DFT results

Q: What does PBEsol give for BeSiP<sub>2</sub> (space group #160)?
A: The unit cell dimension a is 3.605 angstrom, the unit-cell parameter c is 17.55 angstrom, the theoretical density is 2.499 g/cm³, the average distance from each atom to its closest neighbor is 2.164 angstrom and the min. internuclear distance is 2.135 angstrom.

Task: estimate the r2SCAN+D3(BJ) result for TaMo3S8 (space group P-6m2).
Answer: unit cell dimension a 3.209 angstrom and unit-cell parameter c 24.58 angstrom

Q: What does PBEsol give for substitutional Nb on the Zr site in Pt<sub>3</sub>ZrSi<sub>4</sub> (space group #6) (under -3% of biaxial strain in the (001) plane (on the ordered crystal's own axes), 1 in 4)?
A: The unit cell dimension a is 5.517 angstrom, the lattice parameter b is 3.515 angstrom, the unit-cell parameter c is 6.386 angstrom, the ⟨d<sub>NN</sub>⟩ (dopant site, 10-fold coordination) is 2.713 angstrom and the change in cell volume per atom is -0.636 %.

Task: estimate the PBEsol result for Mo<sub>3</sub>TaN<sub>4</sub> (space group #187).
Answer: unit cell dimension a 2.858 angstrom and unit-cell parameter c 11.35 angstrom

Q: What does PBE give for substitutional As on the Te site in BiKTe<sub>2</sub> (space group #166) (under -0.8% of biaxial strain in the (0001) plane, 1 in 14)?
A: The unit cell dimension a is 4.560 angstrom, the unit-cell parameter c is 25.05 angstrom, the ⟨d<sub>NN</sub>⟩ (dopant site, 6-fold coordination) is 3.242 angstrom and the change in cell volume per atom is -0.237 %.

Experimentally, BaTe3 (P-421m) has a = 7.915, c = 4.43 Å.
Q: What does PBEsol give for BaTe<sub>3</sub> (space group #113)?
A: The unit cell dimension a is 7.882 angstrom, the unit-cell parameter c is 4.245 angstrom, the theoretical density is 6.550 g/cm³, the average distance from each atom to its closest neighbor is 3.131 angstrom and the mean nearest-neighbour (NN) distance of tellurium for a coordination number of 2 is 3.016 angstrom.

Q: What does r²SCAN give for substitutional B on the C site in 312 MAX phase Ti<sub>3</sub>C<sub>2</sub>Ge (8.33% B)?
A: The unit cell dimension a is 3.103 angstrom, the unit-cell parameter c is 17.83 angstrom, the ⟨d<sub>NN</sub>⟩ (dopant site, 6-fold coordination) is 2.189 angstrom and the change in cell volume per atom is 0.730 %.

Q: What does PBEsol give for ordered Ta<sub>0.5</sub>Nb<sub>0.5</sub>N (space group #187)?
A: The unit cell dimension a is 2.951 angstrom and the unit-cell parameter c is 5.530 angstrom.

Measurements on In2AgNa3 (Fd-3m) find a = 13.714 Å (diffraction).
Task: estimate the PBEsol result for In<sub>2</sub>AgNa<sub>3</sub> (space group #227).
Answer: unit cell dimension a 13.54 angstrom

Task: estimate the PBEsol result for substitutional Ge on the As site in Al<sub>2</sub>In<sub>2</sub>N<sub>3</sub>As (space group #6) (1 in 4).
Answer: unit cell dimension a 5.676 angstrom, lattice parameter b 3.391 angstrom, unit-cell parameter c 6.360 angstrom, ⟨d<sub>NN</sub>⟩ (dopant site, 4-fold coordination) 2.495 angstrom and change in cell volume per atom -0.271 %

Q: What does PBEsol give for substitutional As on the Si site (next to 2 Co, 2 Ni and 6 Si) in Ni<sub>3</sub>CoSi<sub>8</sub> (space group #65) (6.25% As)?
A: The unit cell dimension a is 7.618 angstrom, the lattice parameter b is 10.77 angstrom, the unit-cell parameter c is 3.811 angstrom, the ⟨d<sub>NN</sub>⟩ (dopant site, 10-fold coordination) is 2.579 angstrom and the change in cell volume per atom is 1.903 %.

Q: What does PBE give for Cd<sub>2</sub>HgSeTe<sub>2</sub> (space group #119)?
A: The unit cell dimension a is 4.606 angstrom, the unit-cell parameter c is 19.42 angstrom, the theoretical density is 6.122 g/cm³, the average distance from each atom to its closest neighbor is 2.793 angstrom and the min. internuclear distance is 2.727 angstrom.

Q: What does PBEsol give for R8 Si (space group R-3)?
A: The unit cell dimension a is 9.380 angstrom and the unit-cell parameter c is 5.610 angstrom.

Task: estimate the PBE result for substitutional Ta on the Ti site in TiSi (space group #65) (1 in 16).
Answer: unit cell dimension a 3.629 angstrom, lattice parameter b 4.256 angstrom, unit-cell parameter c 3.807 angstrom, ⟨d<sub>NN</sub>⟩ (dopant site, 12-fold coordination) 2.784 angstrom and change in cell volume per atom 0.561 %

When Ag2GeS3 (Cmc21) is measured, a = 11.79, b = 7.075, c = 6.342 Å (powder XRD refinement, on the paper's own axes) and the density is 4.828 g/cm³ (orthorhombic, calculated from lattice parameters, X-ray).
Task: estimate the r²SCAN result for Ag<sub>2</sub>GeS<sub>3</sub> (space group #36).
Answer: unit cell dimension a 11.80 angstrom, lattice parameter b 7.031 angstrom, unit-cell parameter c 6.449 angstrom, theoretical density 4.772 g/cm³, average distance from each atom to its closest neighbor 2.309 angstrom and mean nearest-neighbour (NN) distance of silver for a coordination number of 4 2.555 angstrom

Task: estimate the r²SCAN result for WCoP (space group #62).
Answer: unit cell dimension a 5.759 angstrom, lattice parameter b 3.729 angstrom and unit-cell parameter c 6.684 angstrom

Q: What does PBEsol give for C substituting for N (site 1 of 3) in BaSi6N8 (space group Imm2) (6.25% C)?
A: The unit cell dimension a is 7.901 angstrom, the lattice parameter b is 9.462 angstrom, the unit-cell parameter c is 4.853 angstrom, the ⟨d<sub>NN</sub>⟩ (dopant site, 2-fold coordination) is 1.770 angstrom and the change in cell volume per atom is 0.919 %.

Q: What does PBE give for Ti2NbN3 (space group C2/m)?
A: The unit cell dimension a is 13.26 angstrom, the lattice parameter b is 3.039 angstrom, the unit-cell parameter c is 6.119 angstrom, the theoretical density is 6.380 g/cm³, the average distance from each atom to its closest neighbor is 2.118 angstrom and the angle between the a and c axes of the conventional cell is 103.1 °.

Q: What does PBEsol give for Sn<sub>3</sub>CuAu<sub>2</sub> (space group #167)?
A: The unit cell dimension a is 7.432 angstrom and the unit-cell parameter c is 15.98 angstrom.

Q: What does PBE give for substitutional N on the O site in Mg<sub>3</sub>O<sub>2</sub>Se (space group #164) (1 in 8)?
A: The unit cell dimension a is 3.258 angstrom, the unit-cell parameter c is 8.426 angstrom, the ⟨d<sub>NN</sub>⟩ (dopant site, 6-fold coordination) is 2.160 angstrom and the change in cell volume per atom is -1.091 %.

Task: estimate the PBE result for substitutional Ga on the Rh site in B2 AlRh (1 in 16).
Answer: unit cell dimension a 3.013 angstrom, ⟨d<sub>NN</sub>⟩ (dopant site, 8-fold coordination) 2.658 angstrom and change in cell volume per atom 1.082 %

Task: estimate the PBE result for a film, in (001) orientation, of KI (about 11 Å thick).
Answer: unit cell dimension a 5.082 angstrom, average distance from each atom to its closest neighbor 3.560 angstrom and out-of-plane distance between the outermost atoms 7.246 angstrom

Task: estimate the PBEsol result for Sn substituting for In in CuAu-ordered InAlAs2 (space group P-4m2) (25% Sn).
Answer: unit cell dimension a 4.159 angstrom, unit-cell parameter c 5.945 angstrom, ⟨d<sub>NN</sub>⟩ (dopant site, 4-fold coordination) 2.677 angstrom and change in cell volume per atom 1.256 %

Task: estimate the PBE result for substitutional Cu on the Zn site in ordered Mg<sub>0.5</sub>Zn<sub>0.5</sub>O (space group #156) (1 in 9).
Answer: unit cell dimension a 3.303 angstrom, unit-cell parameter c 5.191 angstrom, ⟨d<sub>NN</sub>⟩ (dopant site, 4-fold coordination) 2.015 angstrom and change in cell volume per atom -0.134 %

Q: What does PBE give for Pd substituting for Ru in Ru2Pt (space group Immm) (1 in 18)?
A: The unit cell dimension a is 2.730 angstrom, the lattice parameter b is 3.837 angstrom, the unit-cell parameter c is 8.268 angstrom, the ⟨d<sub>NN</sub>⟩ (dopant site, 12-fold coordination) is 2.763 angstrom and the change in cell volume per atom is 0.302 %.

In experiments on ZnS (P63mc), a = 3.82, c = 18.72 Å (6H) and the density is 4.099 g/cm³ (6H).
Q: What does PBE give for 6H-ZnS?
A: The unit cell dimension a is 3.848 angstrom, the unit-cell parameter c is 18.88 angstrom, the theoretical density is 4.011 g/cm³, the average distance from each atom to its closest neighbor is 2.357 angstrom and the min. internuclear distance is 2.356 angstrom.

Q: What does PBEsol give for a film, in (100) orientation, of TiGeSb (about 7 Å thick)?
A: The unit cell dimension a is 3.673 angstrom, the lattice parameter b is 8.139 angstrom, the average distance from each atom to its closest neighbor is 2.677 angstrom and the out-of-plane distance between the outermost atoms is 5.594 angstrom.

Task: estimate the LDA result for a film, in (001) orientation, of MgO (about 8 Å thick).
Answer: unit cell dimension a 2.943 angstrom, average distance from each atom to its closest neighbor 2.074 angstrom and out-of-plane distance between the outermost atoms 6.291 angstrom

Q: What does PBE give for Cr on a lattice site in Mo (1 in 32)?
A: The unit cell dimension a is 3.155 angstrom, the ⟨d<sub>NN</sub>⟩ (dopant site, 8-fold coordination) is 2.708 angstrom and the change in cell volume per atom is -0.747 %.

Q: What does PBE+D3(BJ) give for substitutional Br on the Se site in β-GaSe (under +2.4% of biaxial strain in the (0001) plane, 1 in 16)?
A: The unit cell dimension a is 3.868 angstrom, the unit-cell parameter c is 15.79 angstrom, the ⟨d<sub>NN</sub>⟩ (dopant site, 3-fold coordination) is 2.678 angstrom and the change in cell volume per atom is -0.470 %.

Q: What does PBEsol give for CdCrSTe (space group #156)?
A: The unit cell dimension a is 3.809 angstrom, the unit-cell parameter c is 6.663 angstrom, the theoretical density is 6.428 g/cm³, the average distance from each atom to its closest neighbor is 2.631 angstrom and the min. internuclear distance is 2.481 angstrom.

Experimentally, HfN (cubic, Fm-3m) has a density of 13.8 g/cm³ (298 K).
Task: estimate the PBE result for HfN (space group #194).
Answer: unit cell dimension a 3.155 angstrom, unit-cell parameter c 5.448 angstrom, theoretical density 13.61 g/cm³, average distance from each atom to its closest neighbor 2.275 angstrom and min. internuclear distance 2.275 angstrom